{"formula": "Rb₃Ti₃O(PO₄)₃(P₂O₇)", "sg": "Pca2₁, no. 29", "case": "structure from r2SCAN relaxation", "experiment": "band gap = 3.54 eV (orthorhombic, UV-Vis diffuse reflectance)", "xc": "r2SCAN with independent particles and HSE06's gap, where absorption reaches 1 per μm", "calculated E_g,opt [eV]": 4.60}
{"formula": "Ba2ZnSi2O7", "sg": "C2/c", "xc": "r2SCAN0", "calculated band-gap energy [eV]": 7.1}